Simulation summary

spinel CdCr2O4 (space group Fd-3m) was studied in RPBE (remark: without LO-TO splitting), where its maximum zone-center phonon frequency (no LO-TO splitting) equals 626 cm⁻¹. In experiments on CdCr2O4 (Fd-3m), the highest zone-centre phonon is 647 cm⁻¹ (cubic spinel, single crystal, 290 K, Raman scattering).
ThSi2 (space group P6/mmm) was studied in r²SCAN+D4, where its formation energy equals -0.65 eV per atom. Experimentally, it has a formation enthalpy of -174.1 kJ/mol (hexagonal, 298 K).
Within DFT-PBEsol, LiGaO2 (space group Pna21) is found to have a static ε_r of 7.1. When LiGaO2 (Pna21) is measured, the static permittivity is 8.5 (for longitudinal-wave transducer element).
Within optB86b-vdW, In2Eu3P4 (space group No. 58) is found to have a lattice constant a of 6.447 Å, a unit-cell edge length b of 15.845 Å and a lattice parameter c of 4.297 Å. Experiment gives In2Eu3P4 (Pnnm) a = 6.699, b = 16.097, c = 4.271 Å (90 K, diffraction, on the paper's own axes).
NaSc(SeO3)2 (space group Pnma) (on the r2SCAN structure) was studied in LC-ωPBE, where its calculated smallest direct band-gap energy E_g,dir equals 10.89 eV. Experimentally, it has an optical gap of 5.5 eV (298 K, UV-vis diffuse reflectance).
B2 AlRu was studied in vdW-DF-cx, where its cell volume per atom equals 13.3 Å3/atom. In the lab, it shows a volume of 13.39 Å³/atom (diffraction).
Within PBE+D3, orthorhombic CsPbBr3 (space group Pnma) is found to have a lattice constant a of 8.411 Å, a unit-cell edge length b of 11.758 Å and a lattice parameter c of 8.084 Å. As measured, CsPbBr3 (Pnma) has a = 8.244, b = 11.735, c = 8.198 Å (293 K, diffraction, on the paper's own axes).
orthorhombic CaCl2 (space group No. 58) was studied in DFT-r2SCAN, where its cell volume per atom equals 28.0 Å3/atom. Experimentally, it has a volume of 28.09 Å³/atom (diffraction).
orthorhombic Ag2SO4 was studied in DFT-r2SCAN, where its lattice constant a equals 5.567 Å, its unit-cell edge length b equals 11.027 Å and its lattice parameter c equals 12.489 Å. When it is measured, a = 5.82 Å (oF56, on the paper's own axes).
Within r²SCAN+D3, pyrite FeS2 is found to have a sound velocity, longitudinal of 8.42 km/s, a transverse acoustic velocity of 5.42 km/s and a Debye temperature of 751 K. In experiments on it, the longitudinal speed of sound is 7.865 km/s (295 K, Voigt-Reuss-Hill average of measured elastic constants), the transverse speed of sound is 5030 m/s (pyrite) and the Debye temperature is 645 K (pyrite, calorimetric).
GaGd4SbS9 (space group No. 41) was studied in DFT-r2SCAN, where its atomization energy per atom equals 4.98 eV per atom.
Cd2EuP2 (space group No. 164) was studied in DFT-PBE, where its calculated energy band gap equals 0.00 eV. Experimentally, it has a band gap of 1.23 eV (4 K, infrared transmission edge).
Within RPA, B2 AlPd (space group No. 221) (on the r2SCAN structure) is found to have an atomization energy per atom of 4.29 eV per atom.
LaVI5O16 (space group P21/c) was studied in HSEsol, where its calculated energy band gap equals 3.42 eV.
cubic TiBaO3 was studied in LAK, where its G_iso equals 116 GPa, its polycrystalline elastic modulus E equals 286 GPa, its ν_iso equals 0.229, its second-order elastic constant C11 equals 303 GPa, its second-order elastic constant C12 equals 113 GPa and its second-order elastic constant C13 equals 113 GPa. Experimentally, it has a Young's modulus of 120 GPa (cubic, ceramic, above Tc), a C11 of 214 GPa (cubic) and a C12 of 140 GPa (cubic). Experimentally, TiBaO3 (tetragonal, P4mm) has a shear modulus of 67 GPa (polycrystal, 293 K, isotropic average from single-crystal data) and a Poisson's ratio of 0.332 (polycrystal, 293 K, isotropic average from single-crystal data).
Within DFT-PBE, PrNi (space group Cmcm) is found to have a formation energy of -0.28 eV per atom. As measured, it has a formation enthalpy of -56.2 kJ/mol (298 K, high temperature calorimetry).